First-principles data

When Co$_{21}$Mn$_{2}$B$_{6}$ [Fm-3m] (+0.75% biaxial strain in the (001) plane) is calculated with DFT (r2SCAN) (remark: doubtful), the mean atomic volume is 9.8 A^3/atom. We ran hybrid DFT (HSE06) on cubic BiAlO$_{3}$ and found that its theoretical band gap is 2.84 eV. When Fe$_{7}$ScZr [Cm] is calculated with PBEsol+DMFT, the largest long-lived d-shell local moment in the paramagnetic state is 1.448 μB, the largest unscreened (instantaneous) d-shell local moment is 2.208 μB and the mass enhancement m*/m is 2.796. When C$_{20}$H$_{20}$S$_{2}$ [P-1] is calculated with PET-MAD-S 1.6+D3(BJ) (machine-learned potential) (remark: doubtful: it relaxed to a cell whose proportions differ from the given one's by over 8%), the mean atomic volume is 9.5 A^3/atom. In experiments on it, the volume is 10.03 Å³/atom (300 K, diffraction). We ran DFT (r2SCAN) on AlIn$_{4}$N$_{4}$As [R3m] (-2.4% uniaxial strain along [0001]) (remark: doubtful) and found that its strain energy E$_{s}$ is 6.438 meV/atom. We ran DFT (LDA) on InBi$_{3}$S$_{6}$ [R3m] (at 0.5 GPa) and found that its theoretical band gap is 0.46 eV. We ran vdW-DF-cx on alpha-N [Pa-3] (started as P213) and found that its mean atomic volume is 20.9 A^3/atom. We ran r2SCAN+rVV10 on C$_{3}$H$_{5}$ClN$_{2}$Se [P2$_{1}$/c] and found that its mean atomic volume is 12.5 A^3/atom. When AuRh$_{4}$Mn [P-1] is calculated with hybrid DFT (HSE06) (remark: doubtful: it includes the strain energy of another functional's geometry), the enthalpy of formation is -0.09 eV/atom. We ran DFT (PBEsol) on SnGa$_{2}$Rh$_{2}$ [P-3m1] and found that its D(E) averaged from about 0.2 eV below to about 0.2 eV above E$_{F}$ is 0.543 states/eV per atom, its Voigt–Reuss–Hill shear modulus is 38.57 GPa, its VRH-averaged elastic modulus E is 105.8 GPa, its second-order elastic constant C$_{11}$ is 194.6 GPa, its second-order elastic constant C$_{12}$ is 86.72 GPa and its second-order elastic constant C$_{13}$ is 106.0 GPa. When Pt$_{2}$IrSi$_{4}$ [C2/m] is calculated with SOGGA (remark: doubtful: it includes the strain energy of another functional's geometry), the enthalpy of formation is -0.64 eV/atom. When WCoPt6 [Fmmm] is calculated with hybrid DFT (HSE06), the theoretical band gap is 0.00 eV. We ran DFT (PBEsol) on PtCo4Al5 [P4/m] and found that its density ρ is 7.918 g/cc, its mean nearest-neighbor separation is 2.451 Å, its lattice parameter a is 6.412 Å, its cell length c is 2.886 Å and its average Co-site bond length (8 nearest neighbors) is 2.467 Å. We ran PBEsol+DMFT on Mn$_{2}$Ag$_{2}$NiO$_{6}$ [R3] (at 2 GPa) and found that its largest long-lived d-shell local moment in the paramagnetic state is 2.940 μB and its largest unscreened (instantaneous) d-shell local moment is 3.124 μB. When CdGeI$_{4}$ [C2/m] (at 6 GPa) is calculated with hybrid DFT (HSE06), the theoretical band gap is 2.24 eV. We ran MACE-MPA-0+D3(BJ) (machine-learned potential) on beta-Ge3N4 [P63/m] (+2% biaxial strain in the (11-20) plane) and found that its strain energy E$_{s}$ is 8.527 meV/atom and its mean biaxial stress (tension positive) is 5.557 GPa. When CdNaCl$_{3}$ [R-3] is calculated with hybrid DFT (HSE06), the m$_{e}$* is 0.40 m_e. We ran r2SCAN+D3(BJ) on C$_{6}$H$_{16}$Al$_{2}$Cl$_{4}$N$_{2}$ [P-1] (-1% uniaxial strain along [010]) and found that its mean atomic volume is 11.1 A^3/atom. When Al$_{2}$Ga$_{2}$Lu [I4/mmm] (+2% biaxial strain in the (001) plane) is calculated with DFT (PBEsol), the D(E) averaged from about 0.2 eV below to about 0.2 eV above E$_{F}$ is 0.434 states/eV per atom and the mean biaxial stress (tension positive) is 2.533 GPa. We ran DFT (LDA) on Nb$_{2}$PtSe$_{6}$ [C2/m] and found that its D(E) averaged from about 0.2 eV below to about 0.2 eV above E$_{F}$ is 0.549 states/eV per atom. When Ni$_{2}$ZrLaGe$_{2}$ [P-3m1] is calculated with DFT (PBEsol), the enthalpy of formation is -0.81 eV/atom. We ran DFT (PBEsol) on Ag3Zn2F7 [I4/mmm] (at 4 GPa) and found that its theoretical E$_{g}$^dir is 1.272 eV. When LaPS [Pnma] (+1.5% uniaxial strain along [100]) is calculated with hybrid DFT (HSE06), the theoretical band gap is 0.75 eV. We ran DFT (r2SCAN) on MoMgF$_{6}$ [P6$_{3}$/mmc] and found that its theoretical band gap is 0.00 eV. When Ga$_{2}$IrTi$_{5}$ [I4/mmm] is calculated with DFT (PBEsol), the bulk modulus is 153 GPa. We ran DFT (PBEsol) on Pb4Mg2Se3Te3 [Cm] (at 1.5 GPa) and found that its lattice parameter a is 14.22 Å, its unit-cell parameter b is 4.253 Å, its cell length c is 12.06 Å, its density ρ is 7.553 g/cc, its mean nearest-neighbor separation is 2.907 Å and its average Mg-site bond length (6 nearest neighbors) is 2.854 Å. When FeCo8 [I4/mmm] is calculated with r2SCAN-L, the D(E) averaged from about 0.2 eV below to about 0.2 eV above E$_{F}$ is 0.934 states/eV per atom, the degree of spin polarisation around E$_{F}$ is -70.85 % and the maximum site-projected spin moment is 2.636 μB. When TiZrSr$_{2}$O$_{6}$ [C2/m] is calculated with DFT (r2SCAN) (remark: doubtful), the m$_{e}$* is 0.76 m_e. We ran DFT (PBEsol) on CoNiMo$_{2}$ [P4/mmm] (remark: doubtful) and found that its mean atomic volume is 12.6 A^3/atom. When Co$_{4}$LaCaAs$_{4}$ [P4/mmm] is calculated with HSE12, the D(E) averaged from about 0.2 eV below to about 0.2 eV above E$_{F}$ is 0.227 states/eV per atom, the degree of spin polarisation around E$_{F}$ is 2.74 % and the maximum site-projected spin moment is 1.958 μB. We ran DFT (PBEsol) on NiRh$_{4}$Sr$_{2}$P$_{3}$ [P-4m2] and found that its lattice parameter a is 4.120 Å, its cell length c is 9.635 Å, its density ρ is 7.498 g/cc, its mean nearest-neighbor separation is 2.516 Å, its min. Rh–1NN distance is 2.325 Å and its maximum distance from Rh to its first-shell neighbors is 2.430 Å. When NiPtFe$_{4}$ [P6/mmm] (+1% biaxial strain in the (0001) plane) is calculated with DFT (PBEsol), the mean atomic volume is 11.6 A^3/atom.